Simulation summary

| formula | space group | system | expt. | theory | remark | result |
|---|---|---|---|---|---|---|
| tetragonal Pd$_{2}$Pt$_{3}$ | I4/mmm | (110) slab, film 5.8 angstroms in thickness | - | hybrid DFT (HSE06) | - | calculated VBM–CBM gap 0.00 eV |
| tetragonal PtCuSrGe$_{2}$ | I$\bar{4}$m2 | (100) slab, film 8.6 angstroms in thickness | - | HISS | - | calculated VBM–CBM gap 0.00 eV |
| Cs3Cl2Br | P-3m1 | - | - | SCAN | - | calculated VBM–CBM gap 4.99 eV |
| AlAg$_{2}$Ti | - | (110) film, thickness ≈ 8 Å | - | DFT (PBEsol) | doubtful | mean density of states in a window of roughly ±0.2 eV centred on E$_{F}$ 0.794 states/eV per atom; near-E$_{F}$ spin polarization 15.03 %; maximum site-projected spin moment 1.211 μ_B |
| rhombohedral ZnLa$_{3}$N | R$\bar{3}$c | (11$\bar{2}$0) slab, film 10.6 angstroms in thickness | - | DFT (r2SCAN) | - | surface formation energy 0.98 J m-2 |
| tetragonal VZr$_{3}$HfN$_{5}$ | I4mm | (110) slab, film 9.0 angstroms in thickness | - | DFT (r2SCAN) | not the ground state | mean density of states in a window of roughly ±0.2 eV centred on E$_{F}$ 0.255 states/eV per atom; near-E$_{F}$ spin polarization 1.15 %; maximum site-projected spin moment 2.043 μ_B |
| V5Si3 | P63/mcm | Ti substituting for V (15-fold site), 1 in 20 | - | PET-OMat-S (machine-learned potential) | - | substitutional energy -0.50 eV |
| tetragonal Ru$_{2}$MgGe$_{2}$ | I4/mmm | Li$_\text{Mg}$, 1 of 5 replaced | - | DFT (r2SCAN) | - | mean density of states in a window of roughly ±0.4 eV centred on E$_{F}$ 0.443 states/eV per atom |
| In5P2As3 | C2 | (100) surface, 19.0 Å film | - | DFT (PBEsol) | - | ionisation energy 4.80 eV |
| ZrTi2Ni9 | R-3m | (0001) surface, 12.5 Å film | - | r2SCAN+SOC | - | mean density of states in a window of roughly ±0.2 eV centred on E$_{F}$ 0.612 states/eV per atom |
| monoclinic Sc$_{2}$YLaO$_{8}$ | Cm | - | - | DFT (r2SCAN) | - | average volume per atom 12.4 Å3/atom |
| Fe6Ga | R-3m | (0001) surface, 17.1 Å film | - | hybrid DFT (HSE06) | - | vacuum work function 3.58 eV |
| orthorhombic TaScO$_{4}$ | Pmn2$_{1}$ | (100) slab, film 7.8 angstroms in thickness | - | mTASK | - | ionisation energy 7.60 eV |
| hexagonal GaHf$_{3}$N$_{2}$ | P6$_{3}$/mmc | S$_\text{N}$, 1 of 16 replaced | - | r2SCAN+SOC | - | mean density of states in a window of roughly ±0.4 eV centred on E$_{F}$ 0.313 states/eV per atom |
| Ti$_{2}$La$_{3}$N$_{6}$ | - | (101) film, approximately 8 Å thick, indexed in the ordered unit cell, with Zr on the outermost Ti sites | - | DFT (r2SCAN) | - | mean density of states in a window of roughly ±0.2 eV centred on E$_{F}$ 0.343 states/eV per atom |
| monoclinic MnBaAs$_{2}$O$_{8}$ | C2/m | neutral Vac$_\text{O}$ (site 1 of 3), 36 atoms per supercell | - | r2SCAN+rVV10 | not the ground state | calculated maximum bandgap in the neighbourhood of the Fermi energy 1.096 eV; calculated energy separation between the highest filled and lowest empty states 1.096 eV |
| tetragonal NiIrSi | P4/nmm | - | - | DFT (r2SCAN) | - | formation energy per atom -0.50 eV per atom |
| monoclinic ordered PbSe$_{0.75}$Te$_{0.25}$ | C2/m | neutral Vac$_\text{Se}$ (site 2 of 3), 32 atoms per supercell | - | hybrid DFT (HSE06) | - | average nearest-neighbor outward relaxation at the defect site -0.061 Å; largest displacement magnitude among host-lattice atoms 0.403 Å |
| tetragonal Al$_{5}$Ni | I4/mcm | neutral Al$_\text{Ni}$, supercell size: 48 atoms, chemical potential limit: Ni-rich | - | SevenNet-l3i5 (machine-learned potential) | - | E$_{form}$ 2.91 eV |
| rhombohedral Sc$_{2}$NO | R$\bar{3}$m | neutral Vac$_\text{Sc}$, vs. pure elements, 28 atoms/cell | - | mBEEF | doubtful: it includes the strain energy of another functional's geometry | E$_{form}$ 1.64 eV |
| tetragonal AgBaSF | P4/nmm | (100) slab, film 8.4 angstroms in thickness | - | DFT (r2SCAN) | - | surface formation energy 0.67 J m-2 |
| tetragonal NbZr$_{4}$N$_{4}$ | I4/m | (100) slab, film 7.1 angstroms in thickness | - | vdW-DF3-opt1 | doubtful: it includes the strain energy of another functional's geometry | surface formation energy 2.39 J m-2 |
| monoclinic Ta$_{2}$FeO$_{6}$ | C2/m | - | Ta2FeO6 (P42/mnm): volume = 11.52 Å³/atom (diffraction) | MACE-MPA-0 (machine-learned potential) | - | average volume per atom 12.9 Å3/atom |
| infinite-layer NiLaO$_{2}$ | - | Cr$_\text{Ni}$, 1 of 8 replaced | - | DFT (r2SCAN) | doubtful: differences from other cells or methods may come from unequal k-meshes, smearings or other settings | maximum site-projected spin moment 2.735 μ_B |